First-principles data

Calculations on In3Ga2AlAs6 (P-4m2) (+1.2% uniaxial strain along [100]) with PET-OMAD-S+D3(BJ) (machine-learned potential) yield an atomic volume of 24.8 A^3/atom.
Calculations on Ag2In (Pmm2) with DFT-PBEsol yield a near-Fermi-level density of states (DOS, window half-width ≈ 0.4 eV) of 0.301 states/eV per atom.
With DFT (LDA), we obtain for Cd5HgS6 (P3m1) (+1.12% shear strain between [0001] and [11-20]) a reciprocal of the direction-averaged inverse hole effective mass of 0.218 m_e, a strain energy per atom of 0.144 meV atom⁻¹ and a shear stress of 0.168 GPa.
Calculations on Sn4Ge9C3 (P3m1) with DFT-PBEsol (remark: without LO-TO splitting) yield a maximum zone-center phonon frequency (no LO-TO splitting) of 610 1/cm.
With PET-OMAD-S (machine-learned potential), we obtain for ordered Ge1.5Si1.5N4 (R3) an isotropic shear modulus μ (Hill approximation) of 116.1 GPa, a Young's modulus (Voigt–Reuss–Hill average) of 296.8 GPa, a single-crystal elastic constant C11 of 412.3 GPa, a single-crystal elastic constant C12 of 141.9 GPa, a single-crystal elastic constant C13 of 113.0 GPa and a single-crystal elastic constant C33 of 446.0 GPa.
Calculations on Li2AuP (P6_3/mmc) (+2.4% biaxial strain in the (0001) plane) with PBE+D4 yield a lowest optical-branch frequency at the BZ center (negative for an imaginary mode) of 28.06 1/cm.
With DFT-r2SCAN, we obtain for CsCl-type LaMg a near-Fermi-level density of states (DOS, window half-width ≈ 0.2 eV) of 1.023 states/eV per atom and a Fermi-surface average of v_F of 3.446 10⁵ m/s.
Calculations on A-type Gd2O3 (-3% uniaxial strain along [1-100]) with optB86b-vdW+U yield a net magnetization of 2.80 Bohr magnetons per atom.
With DFT-PBEsol, we obtain for In2Ga2As3Sb (Cm) (remark: doubtful: it includes the strain energy of another functional's geometry) a formation energy of -0.17 eV per atom.
With DFT-PBE, we obtain for Ca2BiTaO6 (I4/m) (on the lattice of Sr2BiTaO6) an avg. NN distance r_NN of 2.159 angstrom and a mean distance between the calcium site and the 8 closest atoms of 2.776 angstrom.
Calculations on Ge7C (P3m1) with GFN1-xTB (tight binding) yield a lowest optical-branch frequency at the BZ center (negative for an imaginary mode) of 35.81 1/cm.
With DFT-PBE, we obtain for B5AlN6 (R3) an atomic volume of 6.7 A^3/atom.
Calculations on smithsonite (ZnCO3) (R-3c) with PET-MAD-S 1.6+D3(BJ) (machine-learned potential) yield an atomic volume of 9.3 A^3/atom. Experimentally, it has a volume of 9.39 Å³/atom (diffraction).
With DFT-r2SCAN, we obtain for ordered Ta0.4Nb0.6N (C2/m) (at 12 GPa) a maximum distance from N to its first-shell neighbors of 2.309 angstrom and a ΔV/V of -3.412 %.
With DFT-PBEsol, we obtain for hexagonal diamond Si (P63/mmc) (+0.5% biaxial strain in the (10-10) plane) a lowest optical-branch frequency at the BZ center (negative for an imaginary mode) of 96.27 1/cm.
Calculations on CrSO6 (P4mm) with DFT-PBEsol (remark: doubtful) yield a formation energy of -1.10 eV per atom.
Calculations on ordered In0.75Ga0.25Sb (P-43m) with PBEsol+D3(BJ) yield a calculated energy band gap of 0.00 eV.
With DFT-PBEsol, we obtain for GeSi2 (C2/m) (-3% biaxial strain in the (001) plane) a unit-cell edge length a of 12.54 angstrom, a lattice constant b of 3.791 angstrom, a c-axis length of 5.597 angstrom, a mass per unit volume of 3.538 g/cc, an avg. NN distance r_NN of 2.330 angstrom and a shortest bond length from Ge to its first coordination sphere of 2.369 angstrom.
Calculations on Ga5Al2N7 (R-3m) with PET-MAD-S 1.6 (machine-learned potential) yield a bulk modulus B_0 of 254 GPa.
With MACE-MPA-0 (machine-learned potential), we obtain for Ti3AlN (Pm-3m) (+1.5% biaxial strain in the (001) plane) an atomic volume of 14.3 A^3/atom.
With DFT-PBEsol, we obtain for Nb4ZrN5 (R-3m) (on the lattice of Hf4ZrN5) an avg. NN distance r_NN of 2.243 angstrom and a mean distance between the niobium site and the 6 closest atoms of 2.245 angstrom.
Calculations on monoclinic Ga2O3 (+1% uniaxial strain along [010]) with DFT-PBEsol yield a strain energy per atom of 0.834 meV atom⁻¹ and a σ (uniaxial, tension positive) of 2.502 GPa.
With DFT-r2SCAN, we obtain for TaTi3Si4 (Pmmm) (at 3 GPa) a near-Fermi-level density of states (DOS, window half-width ≈ 0.2 eV) of 0.532 states/eV per atom.
With DFT (LDA), we obtain for Lu2GaScO6 (P4/mmm) (at 10 GPa) an atomic volume of 10.7 A^3/atom.